Computed values

With BEEF-vdW, we obtain for beta-caesium sulfate (remark: without LO-TO splitting) a maximum zone-center phonon frequency (no LO-TO splitting) of 1082 cm^-1. With r2SCAN meta-GGA, we obtain for hexagonal close-packed zinc (remark: without LO-TO splitting) a maximum zone-center phonon frequency (no LO-TO splitting) of 151 cm^-1. In experiments on it, the highest zone-centre phonon is 4.57 THz (hcp, 80 K, Γ3+ mode). With r2SCAN+D4, we obtain for wulfenite (PbMoO4) (I41/a) (remark: without LO-TO splitting) a maximum zone-center phonon frequency (no LO-TO splitting) of 887 cm^-1. Experimentally, it has a highest zone-centre phonon of 866 cm⁻¹ (powder, Raman). With r2SCAN+D4, we obtain for rock-salt CaS (Fm-3m) (remark: without LO-TO splitting) a maximum zone-center phonon frequency (no LO-TO splitting) of 233 cm^-1. As measured, it has a highest zone-centre phonon of 232 cm⁻¹ (infrared spectroscopy). With PBE0, we obtain for tetragonal Na3PS4 (P-421c) (remark: without LO-TO splitting) a maximum zone-center phonon frequency (no LO-TO splitting) of 578 cm^-1. Measurements on it find a highest zone-centre phonon of 570 cm⁻¹ (powder, 100 K, Raman). Calculations on monoclinic zinc tungstate with DFT-LDA (remark: without LO-TO splitting) yield a maximum zone-center phonon frequency (no LO-TO splitting) of 897 cm^-1. Measurements on it find a highest zone-centre phonon of 906 cm⁻¹ (Raman spectroscopy). Calculations on TbMnO3 (Pnma) with optB86b-vdW (remark: without LO-TO splitting) yield a maximum zone-center phonon frequency (no LO-TO splitting) of 629 cm^-1. In experiments on it, the highest zone-centre phonon is 644.4 cm⁻¹ (orthorhombic perovskite, single crystal, 300 K, far-infrared reflectivity). With revPBE+D3, we obtain for chalcopyrite zinc tin phosphide (I-42d) (remark: without LO-TO splitting) a maximum zone-center phonon frequency (no LO-TO splitting) of 365 cm^-1.